We ran LDA on MnCo<sub>3</sub> (Pm-3m, No. 221) (lattice fixed to that of MnZn<sub>3</sub>) and found that its net magnetic moment μ is 1.6 μ_B/atom. In the lab, unstrained Co0.75Mn0.25 (alloy, Fm-3m) shows a saturation moment per atom of 0.5 μB (magnetisation).

We ran PBE on SrZrGaSb (Amm2, No. 38) ([100] axis strained uniaxially by +1%) and found that its cell volume per atom is 27 Å³/atom.

We ran LDA on L12 Pt<sub>3</sub>In and found that its cell volume per atom is 16 Å³/atom. Experimentally, it has a volume of 15.86 Å³/atom (diffraction).

We ran PBE+D3(BJ) on CdSb2 (Pna21) and found that its calculated minimum direct band gap is 0.556 eV.

We ran PBE on hexagonal CoNiP (P-62m) and found that its cell volume per atom is 11 Å³/atom.

When cubic Ba<sub>2</sub>BiTaO<sub>6</sub> ([111] axis strained uniaxially by +2%) is calculated with r2SCAN, the electron effective mass is 0.71 m_0.

We ran CHGNet 0.3.0 (machine-learned potential) on CaGa<sub>2</sub>P<sub>2</sub> (P6<sub>3</sub>/mmc, No. 194) (biaxial ε<sub>∥</sub> = +1.6%, (0001) plane) and found that its lowest Γ-point phonon frequency excluding acoustic modes (imaginary reported as negative) is 28.39 cm⁻¹.

When Pt3PdSi4 (Pm) is calculated with PBEsol, the smallest first-neighbour distance of palladium is 2.426 Å and the longest Pd bond length in the first coordination shell is 2.886 Å.

When TaZnB<sub>4</sub> (Pmmm, No. 47) is calculated with MACE-MPA-0 (machine-learned potential) (remark: doubtful: it relaxed to a cell whose proportions differ from the given one's by over 8%), the incompressibility is 247 GPa.

When Pt4S4SeTe3 (R3m) is calculated with PBEsol, the calculated minimum direct band gap is 0.683 eV.

We ran SevenNet-0 (machine-learned potential) on NaCl-type scandium antimonide and found that its arithmetic mean of the Voigt and Reuss shear moduli is 13.06 GPa, its E<sub>VRH</sub> is 36.23 GPa, its C<sub>11</sub> is 99.99 GPa, its C<sub>12</sub> is 29.75 GPa, its C<sub>44</sub> is 5.75 GPa and its ν<sub>VRH</sub> is 0.386.

When Ba4MgZr5O15 (Cmmm) is calculated with r2SCAN+rVV10, the E<sub>form</sub> is -3.5 eV/atom.

We ran rVV10 on RbKAl2Cl8 (Cmmm) and found that its hole effective mass m<sub>h</sub>* harmonically averaged over directions is 3.131 m_0.

When AuC<sub>6</sub> (P6/mmm, No. 191) is calculated with PBEsol, the cell length a is 4.253 Å, the c-axis lattice parameter is 5.483 Å, the ρ is 5.201 g/cc and the average nearest-neighbor distance is 1.653 Å.

When zeta-dimanganese nitride (+2.4% axial strain along [001] at fixed cross-section) is calculated with PW91, the near-Fermi-level density of states (DOS, window half-width ≈ 0.4 eV) is 0.852 states/eV per atom, the electron spin polarization in an energy window around E<sub>F</sub> is 3.87 % and the largest local spin magnetic moment μ<sub>spin</sub> is 2.039 Bohr magnetons. Experiment gives unstrained Mn2N (orthorhombic, Pbcn) an ordered moment of 1.6 μB (for Mn, 120 K).

We ran PBE on TaWMoP3 (P3m1) (remark: doubtful: it includes the strain energy of another functional's geometry) and found that its E<sub>form</sub> is -0.7 eV/atom.

When As<sub>2</sub>Se<sub>3</sub> (arsenic triselenide) (C2/m, No. 12) (biaxial ε<sub>∥</sub> = +1.5%, (100) plane) is calculated with LDA, the calculated minimum direct band gap is 0.524 eV. Measurements on unstrained As2Se3 (phase not stated) find a smallest direct gap of 2.0 eV (single crystal, 300 K, optical absorption).

When Ta<sub>2</sub>Al<sub>3</sub>C<sub>4</sub> (P6<sub>3</sub>/mmc, No. 194) is calculated with PBEsol, the E<sub>form</sub> is -0.3 eV/atom.

When ordered Si<sub>0.5</sub>Ge<sub>0.5</sub> (I-4m2, No. 119) is calculated with r2SCAN (remark: without LO-TO splitting), the highest phonon wavenumber at q = 0 (without LO–TO splitting) is 479 cm⁻¹. Measurements on Si0.5Ge0.5 (diamond-type random alloy, Fd-3m) find a highest zone-centre phonon of 490 cm⁻¹ (film, 300 K, Raman scattering).

When NbCr<sub>3</sub>C<sub>4</sub> (C2/m, No. 12) (AFM, alternating (010) planes) is calculated with rev-vdW-DF2 (remark: doubtful: it includes the strain energy of another functional's geometry), the ΔE vs. ferromagnetic start is 8.63 meV per Cr atom.

When VW<sub>3</sub> (Cmmm, No. 65) (+1% biaxial (001) strain at constant perpendicular cell length) is calculated with r2SCAN, the near-Fermi-level density of states (DOS, window half-width ≈ 0.2 eV) is 0.463 states/eV per atom.

We ran PBEsol on α-cesium chloride (Pm-3m, No. 221) (+1.5% biaxial (001) strain at constant perpendicular cell length) and found that its ΔE vs. the undeformed cell is 1.830 meV per atom and its average of the two in-plane principal stresses (tension taken as positive) is 0.652 GPa.

We ran LDA on ordered Ge<sub>1.5</sub>Si<sub>1.5</sub>N<sub>4</sub> (Pm, No. 6) (-2.25% axial strain along [010] at fixed cross-section) (remark: doubtful) and found that its hole effective mass m<sub>h</sub>* harmonically averaged over directions is 5.385 m_0.

When galena (lead sulfide) ([001] axis strained uniaxially by +2.4%) is calculated with PBEsol (remark: without LO-TO splitting), the highest phonon wavenumber at q = 0 (without LO–TO splitting) is 79 cm⁻¹. In experiments on unstrained PbS (Fm-3m), the highest zone-centre phonon is 65.04 cm⁻¹ (300 K, zone-centre TO phonon).

When BiCl (bismuth monochloride) (C2/m, No. 12) is calculated with rev-vdW-DF2, the cell volume per atom is 31 Å³/atom.

When La3YO6 (Cm) (+1% biaxial strain in the (001) plane) is calculated with PBEsol, the cell length a is 13.76 Å, the unit-cell parameter b is 3.897 Å, the c-axis lattice parameter is 6.593 Å, the ρ is 6.444 g/cc, the average nearest-neighbor distance is 2.331 Å and the smallest first-neighbour distance of yttrium is 2.205 Å.

We ran r2SCAN+D3(BJ) on columbite-type tin dioxide and found that its calculated band gap E<sub>g</sub> is 2.2 eV. In experiments on SnO2 (Pbcn), the band gap is 3.74 eV (film, optical transmission).

When ordered MoS<sub>0.5</sub>Te<sub>1.5</sub> (Imm2, No. 44) is calculated with rev-vdW-DF2 (remark: doubtful), the hole effective mass m<sub>h</sub>* harmonically averaged over directions is 1.673 m_0.

When PdNi<sub>7</sub> (P2/m, No. 10) (biaxial ε<sub>∥</sub> = +3%, (001) plane) is calculated with LDA, the net magnetic moment μ is 0.6 μ_B/atom.

We ran PET-OMat-S (machine-learned potential) on L12 PtFe<sub>3</sub> (Pm-3m, No. 221) and found that its incompressibility is 133 GPa.

We ran optB88-vdW on γ-gallium selenide (R3m, No. 160) and found that its hole effective mass m<sub>h</sub>* harmonically averaged over directions is 0.165 m_0. When GaSe (phase not stated) is measured, the hole mass is 0.5 m_e (density-of-states, approximate value, p-type, Hall constant).

When VSnS<sub>2</sub>Se<sub>2</sub> (P3m1, No. 156) (biaxial ε<sub>∥</sub> = +1.6%, (0001) plane) is calculated with PBE+D3(BJ), the near-Fermi-level density of states (DOS, window half-width ≈ 0.2 eV) is 0.465 states/eV per atom, the electron spin polarization in an energy window around E<sub>F</sub> is 78.22 %, the largest local spin magnetic moment μ<sub>spin</sub> is 1.232 Bohr magnetons, the ΔE vs. the undeformed cell is 4.114 meV per atom and the average of the two in-plane principal stresses (tension taken as positive) is 1.834 GPa.